BiO12Sc6 (R-3, rhombohedral), neutral Ar at an interstitial site, 38-atom supercell, referenced to the pure elements / hybrid DFT (HSE06) (remark: doubtful: it includes the strain energy of another functional's geometry) / formation energy: 2.19 eV
Mo3Ti5 (P4/mmm, tetragonal), (110) surface, 9.0 Å thick layer / DFT-LDA / density of states within about 0.2 eV of the Fermi level: 1.446 states/eV per atom
GdPtSi (I41md, tetragonal), (110) surface, 5.8 Å thick layer / HISS / net magnetic moment: 2.47 μB/atom
ordered Zr0.5Ti0.5Zn2 (F-43m, cubic), neutral Zn-site vacancy, 24-atom supercell / r2SCAN+D3(BJ) (remark: doubtful) / net spin moment of the cell: 9.981 μB
Al2Ni (I4/mmm, tetragonal), substitutional Si on the Al site (10-fold site), 1 of 20 replaced / DFT (PBEsol) / density of states within about 0.4 eV of the Fermi level: 0.379 states/eV per atom
LaRh6Si4 (P-6m2, hexagonal), substitutional As on the Si site (8-fold site), 1 of 12 replaced / r2SCAN+SOC (remark: doubtful: it includes the strain energy of another functional's geometry) / substitution energy: 0.54 eV
Cu2SiTe3 (Fdd2, orthorhombic), (010) surface, 18.7 Å thick layer / DFT (PBEsol) / surface energy: 0.40 J/m2
AgBi2S3F (P21/m), (010) surface, 9.8 Å film / HSEsol+SOC / ionization energy: 5.48 eV
YFe2GeP (I4mm), neutral Y vacancy, 25-atom cell / SCAN+rVV10 (remark: doubtful: the average over energy may be far from the value at the Fermi level itself, and can even change the other way) / density of states within about 0.4 eV of the Fermi level: 0.703 states/eV per atom
AsBaFMg (P4/nmm, tetragonal), (100) surface, 8.7 Å thick layer / hybrid DFT (HSE06) / calculated band gap: 1.88 eV
F6HgRh (R-3, rhombohedral), neutral Hg self-interstitial, 32-atom supercell, referenced to the pure elements / DFT (r2SCAN) (remark: doubtful) / formation energy: -1.01 eV
SrPd2GaSi (P4/nmm) / DFT (r2SCAN) / calculated band gap: 0.00 eV
C4MoTi3 (R-3m, rhombohedral), (11-20) surface, 4.6 Å thick layer / r2SCAN+rVV10 / surface energy: 3.91 J/m2
BaFeN3 (C2/m, monoclinic), (010) surface, 8.9 Å thick layer / DFT (r2SCAN) / density of states within about 0.2 eV of the Fermi level: 0.121 states/eV per atom / spin polarisation near the Fermi level: 63.56 % / largest spin moment on one atom: 1.735 μB
AgGaZn (I4mm, tetragonal), (110) surface, 12.2 Å thick layer / hybrid DFT (HSE06) / work function: 4.25 eV
CuHfMgZn (F-43m, cubic), neutral Zn-on-Mg antisite defect, 32-atom supercell / hybrid DFT (HSE06) / density of states within about 0.4 eV of the Fermi level: 0.294 states/eV per atom
LiN2U (I41/amd, tetragonal) / PET-OMat-S (machine-learned potential) / volume: 13.3 Å³/atom; vs measured: volume = 13.31 Å³/atom (diffraction)
Al5Co4Fe (P4/mmm, tetragonal), (110) surface, 4.0 Å thick layer / PBEsol+SOC / work function: 4.71 eV
AgInSe2 (R-3m), Cd substituting for In, 1 in 7 / DFT (r2SCAN) / density of states within about 0.4 eV of the Fermi level: 0.353 states/eV per atom
CsLi2BiBr6 (R-3), (11-20) surface, 6.9 Å film / hybrid DFT (HSE06) / calculated smallest direct gap: 4.020 eV
Ac2MnO6Zn (C2/m, monoclinic), neutral F at an interstitial site, 30-atom supercell, referenced to the pure elements / DFT (PBEsol) / formation energy: 0.78 eV
BaMnO8S2 (P321, trigonal), neutral Li at an interstitial site, 36-atom supercell / DFT (r2SCAN) / largest shift of a host atom: 0.287 Å
ordered Cs0.75K0.25Cl (Cmmm, orthorhombic), neutral K-site vacancy, 32-atom supercell / DSH / net spin moment of the cell: 1 μB
CsTaP2O8 (C2/m), N substituting for O (site 2 of 3), 1 in 24 / DFT (PBEsol) / net spin moment of the cell: 1 μB / largest spin moment on one atom: 0.529 μB